DFT results

Calculations on hcp elemental tantalum with revTPSS (remark: doubtful) yield a Fermi-surface average of v$_F$ of 4.662 10⁵ m/s.
Calculations on tetragonal NbRu$_2$Al$_3$ in P4/mmm, #123 (sheared by +2.25% between the [001] and [100] axes) with LDA yield a N(E) within ~0.2 eV of E$_F$ of 0.717 states/eV per atom, an E(ε) − E(0) of 2.800 meV atom⁻¹ and a shear stress component of 2.850 GPa.
Calculations on orthorhombic Ta$_2$W$_3$N$_5$ in Amm2, #38 (pressure: 10 GPa) with r2SCAN yield an atomic volume of 10.2 A^3/atom.
With r2SCAN+rVV10, we obtain for tetragonal mercury monoxide a B$_0$ of 139 GPa. In experiments on HgO (Pnma), the bulk modulus is 44 GPa.
Calculations on monoclinic Te$_4$As$_3$PS$_2$ in Cm, #8 with MN12-SX yield a computed minimum direct energy gap of 0.914 eV.
With SevenNet-l3i5 (machine-learned potential), we obtain for trigonal Sr$_2$LaFe$_3$O$_9$ in P$\bar{3}$m1, #164 ((0001) in-plane biaxial strain of -0.5%) an E(ε) − E(0) of 0.391 meV atom⁻¹ and an average in-plane stress (σ$_{xx}$ + σ$_{yy}$)/2 (tensile > 0) of -1.076 GPa.
With PET-OMAD-S (machine-learned potential), we obtain for monoclinic Pt$_2$Ge$_2$TeSe in P2$_1$, #4 an atomic volume of 19.4 A^3/atom.
With PBEsol+DMFT, we obtain for monoclinic NbFe$_2$Pd$_8$ in C2/m, #12 a largest persistent d-electron local moment in the paramagnet of 2.842 μ_B and a max. d-shell μ$_{inst}$ of 2.965 μ_B.
With PBEsol, we obtain for rhombohedral Pt$_3$O$_8$ in R$\bar{3}$, #148 a N(E) within ~0.4 eV of E$_F$ of 0.638 states/eV per atom.
With rSCAN, we obtain for rhombohedral elemental selenium in R$\bar{3}$, #148 (pressure: 3 GPa) an average electron effective mass of 0.31 m_0.
Calculations on LiIBr2 in No. 194 with PET-MAD-S 1.6+D3(BJ) (machine-learned potential) yield an elastic stiffness coefficient c$_{11}$ of 24.77 GPa, an elastic stiffness coefficient c$_{12}$ of 8.09 GPa, an elastic stiffness coefficient c$_{13}$ of 10.97 GPa, an elastic stiffness coefficient c$_{33}$ of 103.5 GPa and an elastic stiffness coefficient c$_{44}$ of -3.24 GPa.
With HSE06, we obtain for monoclinic Cs$_2$RbTl$_3$I$_6$ in C2/m, #12 ((001) in-plane biaxial strain of -1.2%) a computed minimum direct energy gap of 3.931 eV, an E(ε) − E(0) of 0.574 meV atom⁻¹ and an average in-plane stress (σ$_{xx}$ + σ$_{yy}$)/2 (tensile > 0) of -0.153 GPa.
Calculations on Ni9Cd3CN2 in P-3m1 with HSE06 yield a N(E) within ~0.4 eV of E$_F$ of 0.407 states/eV per atom.
With PBEsol, we obtain for L10 NiFe a minimum optical phonon frequency ω$_{min}$ at the Γ point (imaginary modes negative) of 213.5 1/cm.
With DD-r2SCANH, we obtain for MgSnN2 in Cm a computed minimum direct energy gap of 1.829 eV. Experimentally, MgSnN2 (alloy, Fm-3m) has a band gap of 2.3 eV.
Calculations on delta-Al3Ni2 in P-3m1 (+2.25% shear strain between [1-100] and [0001]) with r2SCAN yield an average nearest-neighbour interatomic distance of 2.416 Å, a shortest center-to-vertex distance in the Ni coordination polyhedron of 2.413 Å and a first-shell Ni bond distance (max.) of 2.724 Å.
With PET-OMAD-S (machine-learned potential), we obtain for rhombohedral Pd$_3$Te$_8$ in R$\bar{3}$, #148 (+1.6% strain applied along the [0001] axis) an atomic volume of 24.7 A^3/atom.
With HSE06, we obtain for TaAu2Cu in P4/mmm a N(E) within ~0.2 eV of E$_F$ of 0.362 states/eV per atom and a Fermi-surface average of v$_F$ of 9.161 10⁵ m/s.
Calculations on tetragonal Al$_5$P$_2$As$_3$ in I$\bar{4}$m2, #119 (pressure: 4 GPa) with HSE06 yield an atomic volume of 20.9 A^3/atom.
With EAM (force field), we obtain for tetragonal Zr$_4$CuNi in I422, #97 an atomic volume of 17.9 A^3/atom.
With MGGAC, we obtain for monoclinic PbGeIn$_2$F$_{10}$ in C2, #5 a computed E$_{gap}$ of 3.98 eV.
With r2SCAN, we obtain for tetragonal CdMgS$_2$ in I$\bar{4}$2d, #122 (remark: doubtful: two programs disagree under PBEsol) a harmonic mean of the directional hole effective masses of 0.574 m_0.
With HSE06+D3, we obtain for trigonal Ga$_7$AlSe$_5$S$_3$ in P3m1, #156 (pressure: 3 GPa) a computed E$_{gap}$ of 1.69 eV.
Calculations on Mn2Ir3Ge in P-3m1 (at 6 GPa) with r2SCAN yield a net magnetization of 1.50 μB/atom.
Calculations on tetragonal TiRh$_4$Zn$_2$Ge in P4/mmm, #123 with PBEsol+DMFT yield a largest persistent d-electron local moment in the paramagnet of 0.044 μ_B, a max. d-shell μ$_{inst}$ of 1.540 μ_B and a mass enhancement factor of 1.110.
Calculations on monoclinic arsenic(V) chloride in C2/m, #12 (pressure: 1.5 GPa) with HSE06+D3 yield an atomic volume of 25.2 A^3/atom.
Calculations on orthorhombic dicadmium stannate in Fddd, #70 with HSE06 yield a computed E$_{gap}$ of 1.88 eV.
Calculations on tetragonal YTiNbIr$_2$ in I$\bar{4}$m2, #119 with r2SCAN yield an atomic volume of 19.8 A^3/atom.
With r2SCAN, we obtain for monoclinic AgAlSe$_2$O$_8$ in C2/m, #12 (pressure: 6 GPa) an average electron effective mass of 0.47 m_0.
Calculations on orthorhombic NiFeCo$_6$ in Cmmm, #65 with r2SCAN (remark: without LO-TO splitting) yield a highest optical phonon frequency at Γ of 294 1/cm.
With HSE06, we obtain for tetragonal Cs$_2$TlCl$_5$ in I4mm, #107 (uniaxial strain ∥ [110]: +1.5%, transverse dimensions constant) an average electron effective mass of 0.73 m_0.
With r2SCAN, we obtain for trigonal silver indium ditelluride in P3m1, #156 a N(E) within ~0.2 eV of E$_F$ of 0.122 states/eV per atom.